Simulation summary

As measured, HfCo (Pm-3m) has a volume of 15.84 Å³/atom (diffraction). DFT (LDA) gives B2 HfCo (remark: not the ground state) an atomic volume of 14.5 Å^3/atom.
hybrid DFT (HSE06) predicts that P4SeTe5 in C2/m has an atomic volume of 25.8 Å^3/atom.
DFT (r2SCAN) predicts that Al4GaPAs4 in Imm2 has an atomic volume of 22.4 Å^3/atom.
HSE06+D3(BJ) predicts that AsP in P-3m1 (at 6 GPa) has an atomic volume of 17.6 Å^3/atom.
DFT (r2SCAN) predicts that InHgCsF6 in P312 has an atomic volume of 21.5 Å^3/atom.
N12 predicts that AlInPAs in R3m (-1% biaxial strain in the (0001) plane) has an atomic volume of 23.2 Å^3/atom.
rVV10 gives Mo2WS5Te in P3m1 (+0.5% biaxial strain in the (0001) plane) an atomic volume of 19.8 Å^3/atom.
In the lab, Ni2Ta (I4/mmm) shows a volume of 13.23 Å³/atom (diffraction). hybrid DFT (HSE06) gives Ni2Ta in P6/mmm an atomic volume of 12.8 Å^3/atom.
DFT (LDA) gives VNaCl6 in R-3 (remark: doubtful: it relaxed to a cell whose proportions differ from the given one's by over 8%) an atomic volume of 21.6 Å^3/atom.
Experiment gives Sb (R-3m) a volume of 29.96 Å³/atom (4 K, diffraction). DFT-PBEsol predicts that Sb (elemental antimony) in I4/mmm (remark: doubtful: it relaxed to a cell whose proportions differ from the given one's by over 8%) has an atomic volume of 26.4 Å^3/atom.
In the lab, unstrained Bi2GeO5 (Cmc21) shows a volume of 14.46 Å³/atom (diffraction). DFT (r2SCAN) predicts that Bi2GeO5 in Cmc21 (+0.75% biaxial strain in the (100) plane) has an atomic volume of 14.8 Å^3/atom.
AM05 gives V2Ba2Se2OF2 in I4/mmm (remark: not the ground state) an atomic volume of 18.1 Å^3/atom.